DFT results

1. tetragonal CuS$_{4}$ScZn$_{2}$ [#121]: PBE V/N 20.8 A^3/atom
2. columbite O$_{2}$Ti, gallium dopant on a titanium site (Ga$_\text{Ti}$), with 6.25% gallium: r²SCAN computed maximum bandgap in the neighbourhood of the Fermi energy 2.962 eV, computed gap between the highest occupied and lowest unoccupied levels 0.000 eV [measured: O2Ti (Pbcn): band gap = 3.18 eV (powder, nanostructure, valence-loss EELS and UV-VIS diffuse reflectance)]
3. rhombohedral ordered LiTa$_{0.5}$Nb$_{0.5}$O$_{3}$ [#146]: PBEsol alloy formation enthalpy from the R3c parent compounds LiTaO$_{3}$ and LiNbO$_{3}$ 1.800 meV/atom
4. rhombohedral C$_{5}$Si$_{3}$W$_{2}$ [#160], boron dopant on a silicon site (B$_\text{Si}$) (site 2 of 3), substitution level 1/12: optB86b-vdW (remark: doubtful: it includes the strain energy of another functional's geometry) substitution energy E$_{sub}$ 1.32 eV
5. tetragonal ordered Hf$_{0.5}$Ti$_{0.5}$O$_{2}$ [#113], neutral fluorine interstitial (F$_\text{i}$), simulation box of 24 atoms: r²SCAN (remark: doubtful) computed maximum bandgap in the neighbourhood of the Fermi energy 1.661 eV [measured: Hf0.5Ti0.5O2 (orthorhombic, Pbcn): optical gap = 3.42 eV (nanostructure, nanocrystalline sputtered film, allowed indirect transition, optical transmission)]
6. monoclinic AlGa$_{3}$In$_{2}$N$_{6}$ [#8]: RPBE directional harmonic mean hole mass ⟨1/m$_{h}$*⟩⁻¹ 0.403 m_0
7. rhombohedral Si$_{2}$TaTi [#166]: PBEsol lattice parameter along the a axis 3.568 Å, lattice constant c 17.70 Å
8. rhombohedral AlAsGaN (11$\bar{2}$0) surface [#160], 3.5 Å slab: PBEsol ionization potential 5.43 eV
9. CuPt-ordered Ga$_{0.5}$Al$_{0.5}$As [#160]: PBEsol V/N 22.8 A^3/atom
10. zircon (O$_{4}$SiZr), (110) face, 4.6 Å slab: PBEsol ionization potential 7.68 eV
11. orthorhombic Ge$_{5}$Sn [#44]: PBE+D3(BJ) density of electronic states g(E) within roughly 0.2 eV on either side of the Fermi level 0.030 states/eV per atom
12. monoclinic AlN$_{5}$Sc$_{3}$Y [#8], neutral nitrogen-site vacancy (V$_\text{N}$) (next to 4 Sc and 2 Y), simulation box of 50 atoms: r²SCAN average nearest-neighbor outward relaxation at the defect site 0.071 Å, maximum displacement of a host atom from its unrelaxed position 0.099 Å
13. cubic ordered Al$_{0.75}$Ga$_{0.25}$P [#215]: MS2 alloy formation enthalpy from the F$\bar{4}$3m parent compounds GaP and AlP 0.340 meV/atom
14. monoclinic HfPtS$_{2}$Se$_{2}$ [#6], two-dimensional (2D) nanosheet, 2-layer-thick film: PBE+D3(BJ) energy of cleavage 0.51 J m⁻²
15. trigonal AuNiSn$_{2}$ (11$\bar{2}$0) surface [#164], 4.2 Å slab: PBE surface energy γ 0.69 J m⁻²
16. ZrTiSi2 [Pmn21]: r²SCAN density of electronic states g(E) within roughly 0.4 eV on either side of the Fermi level 0.328 states/eV per atom